Simulation summary

- PbFCl-type LaSF, P on the S site ($\mathrm{P_{S}}$), 1 out of 8: HSE06 hybrid DFT calculated widest gap near the Fermi level 1.149 eV, calculated gap between filled and empty levels 1.149 eV, net spin moment of the cell 1 μB, largest spin moment on one atom 0.629 μB [measured: undoped LaSF (P4/nmm): band gap = 2.8 eV (optical absorption edge)]
- cubic NbAlMg$_{4}$O$_{8}$ (F$\bar{4}$3m), neutral vacant Al site ($\mathrm{Vac_{Al}}$), 56-atom host supercell: r2SCAN meta-GGA calculated widest gap near the Fermi level 2.728 eV, calculated gap between filled and empty levels 0.521 eV
- monoclinic ZnBa$_{2}$O$_{3}$ (C2/c): BEEF-vdW calculated widest gap near the Fermi level 3.090 eV, calculated gap between filled and empty levels 3.090 eV
- ReTe$_{2}$, neutral vacant Te site ($\mathrm{Vac_{Te}}$) (site 1 of 4) in a sheet, 36-atom host supercell: HSE06 hybrid DFT calculated widest gap near the Fermi level 0.863 eV, calculated gap between filled and empty levels 0.863 eV
- monoclinic PbGe$_{4}$O$_{9}$ (C2), In on the Ge site ($\mathrm{In_{Ge}}$) (site 3 of 3), 1 out of 8: HSE06 hybrid DFT calculated widest gap near the Fermi level 3.849 eV, calculated gap between filled and empty levels 0.415 eV, net spin moment of the cell 0.999 μB, largest spin moment on one atom 0.274 μB
- monoclinic Zn$_{7}$S$_{4}$Se$_{3}$ (Cm): DD-r2SCANH calculated widest gap near the Fermi level 3.079 eV, calculated gap between filled and empty levels 3.079 eV
- monoclinic Bi$_{3}$SbSe$_{3}$Te$_{3}$ (Cm): HSE06+D3(BJ) calculated widest gap near the Fermi level 0.482 eV, calculated gap between filled and empty levels 0.482 eV
- Mo2SSeTe2 (P1), I substituting for Se, 1 in 6: HSE06 hybrid DFT calculated widest gap near the Fermi level 0.920 eV, calculated gap between filled and empty levels 0.000 eV
- tetragonal Zn$_{2}$PBr (P$\bar{4}$m2), S on the Br site ($\mathrm{S_{Br}}$), 1 out of 8: HSE06 hybrid DFT calculated widest gap near the Fermi level 2.255 eV, calculated gap between filled and empty levels 0.000 eV
- trigonal SnPbMgSe$_{3}$ (P3m1), Li on the Sn site ($\mathrm{Li_{Sn}}$), 1 out of 4: DFT-LDA calculated widest gap near the Fermi level 0.202 eV, calculated gap between filled and empty levels 0.000 eV
- trigonal SnHf$_{4}$S$_{7}$Se$_{3}$ (P3m1): DD-r2SCANH calculated widest gap near the Fermi level 1.452 eV, calculated gap between filled and empty levels 1.452 eV
- rhombohedral SnTlCl$_{3}$ (R3c), In on the Sn site ($\mathrm{In_{Sn}}$), 1 out of 6: r2SCAN0 calculated widest gap near the Fermi level 1.106 eV
- orthorhombic PdK$_{2}$F$_{3}$Cl (Amm2), In on the Pd site ($\mathrm{In_{Pd}}$), 1 out of 4: WC (remark: doubtful) calculated widest gap near the Fermi level 1.535 eV
- orthorhombic GaLi$_{3}$Cs$_{2}$O$_{4}$ (Ibam): GW (G₀W₀@HSE06) calculated widest gap near the Fermi level 6.604 eV, calculated gap between filled and empty levels 6.604 eV
- rhombohedral Al$_{3}$Ga$_{2}$InAs$_{6}$ (R3), C on the As site ($\mathrm{C_{As}}$) (site 3 of 4), 1 out of 24: TASK calculated widest gap near the Fermi level 1.921 eV, calculated gap between filled and empty levels 0.000 eV
- tetragonal AlInCu$_{2}$Te$_{4}$ (I$\bar{4}$), Ge on the In site ($\mathrm{Ge_{In}}$), 1 out of 5: DSH (remark: doubtful) calculated widest gap near the Fermi level 0.578 eV, net spin moment of the cell 1 μB
- RbKAu2S2 (Amm2), As substituting for S (6-fold site), 1 in 8: HISS (remark: doubtful) calculated widest gap near the Fermi level 1.538 eV
- Pb5SSe3Te (Cm), neutral Pb vacancy (next to 2 S, 3 Se and 1 Te), 30-atom cell: SCAN+rVV10 calculated widest gap near the Fermi level 0.948 eV, calculated gap between filled and empty levels 0.000 eV
- triclinic V$_{2}$Bi$_{4}$O$_{11}$ (P$\bar{1}$): HISS calculated widest gap near the Fermi level 3.764 eV, calculated gap between filled and empty levels 3.764 eV
- monoclinic ordered In$_{0.375}$Ga$_{0.625}$P (Cm): DFT (PBEsol) calculated widest gap near the Fermi level 0.807 eV, calculated gap between filled and empty levels 0.807 eV
- BaCuPS4 (I-4), Ni substituting for Cu, 1 in 4: HSE06 hybrid DFT calculated widest gap near the Fermi level 3.079 eV, calculated gap between filled and empty levels 3.079 eV, net spin moment of the cell 1 μB, largest spin moment on one atom 0.904 μB
- CdGa2Se2Te2 (C2), As substituting for Te, 1 in 10: GW (G₀W₀@r2SCAN) calculated widest gap near the Fermi level 1.079 eV, calculated gap between filled and empty levels 1.079 eV
- Rb2TeCl2Br4 (I4/m), Sb substituting for Te, 1 in 4: HSE06 hybrid DFT calculated widest gap near the Fermi level 1.481 eV, calculated gap between filled and empty levels 0.776 eV, net spin moment of the cell 1 μB, largest spin moment on one atom 0.185 μB
- monoclinic Al$_{3}$Ga$_{3}$P$_{4}$As$_{2}$ (Cm): DFT (PBEsol) calculated widest gap near the Fermi level 1.301 eV, calculated gap between filled and empty levels 1.301 eV
- triclinic Al$_{2}$In$_{5}$P$_{7}$ (P1): HSE06 hybrid DFT calculated widest gap near the Fermi level 2.031 eV, calculated gap between filled and empty levels 2.031 eV
- α-GeSe (Pnma): SOGGA11 calculated widest gap near the Fermi level 0.631 eV, calculated gap between filled and empty levels 0.631 eV [measured: band gap = 1.13 eV (single crystal, room-temperature absorption)]
- rhombohedral InTl$_{2}$ScBr$_{6}$ (R3), neutral vacant Tl site ($\mathrm{Vac_{Tl}}$) (site 2 of 2), 30-atom host supercell: DD-r2SCANH calculated widest gap near the Fermi level 1.941 eV, calculated gap between filled and empty levels 1.615 eV, net spin moment of the cell 1 μB, largest spin moment on one atom 0.398 μB
- cubic CrRb$_{3}$H$_{6}$ (Fm$\bar{3}$m): DSH calculated widest gap near the Fermi level 6.213 eV, calculated gap between filled and empty levels 6.213 eV, largest spin moment on one atom 3.176 μB
- LuVO4 (C2/c), Na substituting for V, 1 in 4: PBE0 calculated widest gap near the Fermi level 3.688 eV, calculated gap between filled and empty levels 3.688 eV, net spin moment of the cell 4 μB, largest spin moment on one atom 0.702 μB [measured: undoped LuVO4 (I41/amd): band gap = 3.76 eV (optical absorption)]
- trigonal Pb$_{6}$Se$_{5}$Te (P$\bar{3}$m1): HSE06 hybrid DFT calculated widest gap near the Fermi level 0.887 eV, calculated gap between filled and empty levels 0.887 eV
- rhombohedral Zn$_{5}$Cd$_{2}$S$_{7}$ (R3m), neutral vacant Zn site ($\mathrm{Vac_{Zn}}$) (site 1 of 5), 42-atom host supercell: HSE06 hybrid DFT calculated widest gap near the Fermi level 2.314 eV, calculated gap between filled and empty levels 0.000 eV
- trigonal MoWSe$_{2}$Te$_{2}$ (P$\bar{3}$m1), As on the Te site ($\mathrm{As_{Te}}$) (site 2 of 2), 1 out of 16: r2SCAN+rVV10 calculated widest gap near the Fermi level 0.629 eV, calculated gap between filled and empty levels 0.000 eV